Computed values

## wurtzite boron phosphide, (10$\bar{1}$0) plane strained biaxially by +0.5%
r²SCAN+D3(BJ) results
volume: 11.6 Å³ per atom
expt.: unstrained BP (F-43m): volume 11.77 Å³/atom (diffraction)

## Ba2HfS4 in I4/mmm
AM05 results
volume: 27.1 Å³ per atom

## ordered InP$_{0.4}$As$_{0.6}$ in I$\bar{4}$m2
DFT (r2SCAN) results
volume: 27.4 Å³ per atom

## Bi2Te5 in C2/m
vdW-DF2 results
volume: 42.2 Å³ per atom

## ScHf4 in I4/m
r²SCAN+rVV10 results
volume: 22.4 Å³ per atom

## BaCu2InS4 in I222
PET-OMat-S (machine-learned potential) results
volume: 22.8 Å³ per atom

## rock-salt lanthanum monoselenide in Fm$\bar{3}$m
DFT (LDA) results
volume: 26.7 Å³ per atom
expt.: volume 27.60 Å³/atom (diffraction)

## BiSbSTeSe in Cm
r²SCAN+rVV10 results
volume: 29.0 Å³ per atom

## In2Ga4AsP3Sb2 in C2
r²SCAN+D4 results
volume: 24.8 Å³ per atom

## V$_3$ZrP$_2$ in I4mm
PET-OMat-S (machine-learned potential) results
volume: 14.2 Å³ per atom

## Zn$_2$Au$_2$Pd in R$\bar{3}$m, (0001) plane strained biaxially by -1%
r²SCAN+D3(BJ) results
volume: 15.0 Å³ per atom

## GaFeGe in F$\bar{4}$3m
HSEsol results
remark: doubtful: a missing or small moment may come from starting with too little spin, or none
volume: 14.2 Å³ per atom

## Mg5ZnO6 in P-6m2
DFT (PBEsol) results
volume: 11.1 Å³ per atom

## ordered Mg$_{0.5}$Zn$_{0.5}$S$_{0.25}$Te$_{0.75}$ in Pmm2
r²SCAN+D4+SOC results
volume: 28.0 Å³ per atom

## ordered W$_{0.75}$Mo$_{0.25}$SO in Pm
rVV10 results
volume: 15.1 Å³ per atom

## ordered Cd$_{0.4}$Hg$_{0.4}$Zn$_{0.2}$Se in Cm
DFT (PBEsol) results
volume: 27.1 Å³ per atom